DFT results

Compound, Space group, System, Method, Ionisation energy [eV], experiment
GaAl3BAs5, "Imm2, #44", "(100) face, film thickness 3.9 Å", DFT-PBEsol, 5.24, -
CsK2Sb (cesium potassium antimonide), "Fm-3m, #225", "(110) face, film thickness 6.0 Å", LAK, 2.21, "CsK2Sb (Fm-3m): ionisation energy 1.9 eV (film, photoemission threshold)"
Ca3N2 (calcium nitride), "R-3c, #167", "(10-10) face, film thickness 7.1 Å", DFT (LDA), 1.15, -
GaAlNSb, "Cc, #9", "(010) face, film thickness 11.2 Å", DFT (LDA), 4.73, -
Rb3OI, "P6_3/mmc, #194", "(11-20) face, film thickness 11.6 Å", DFT (LDA), 2.23, -
Gd2Si2O7 (gadolinium pyrosilicate), "P2_1/c, #14", "(010) face, film thickness 5.5 Å", DFT-r2SCAN, 6.05, -
CaSb, "R3m, #160", "(11-20) face, film thickness 4.8 Å", DFT-PBEsol, 3.77, -
Pb2SnS3, Pmmn, "(001) surface, 11.8 Å film", HSEsol, 4.53, -
K2MnI5, "I4mm, #107", "(100) face, film thickness 4.2 Å", r2SCAN+rVV10, 6.02, -
Tl2TiCl2Br4, "C2/m, #12", "(001) face, film thickness 11.7 Å", vdW-DF2, 6.90, -
LiZnCl3, "Cmc2_1, #36", "2D sheet, 3-layer", HSE03, 8.56, -
In2ZrI6, "R-3, #148", "2D sheet, 2-layer", rVV10, 5.74, -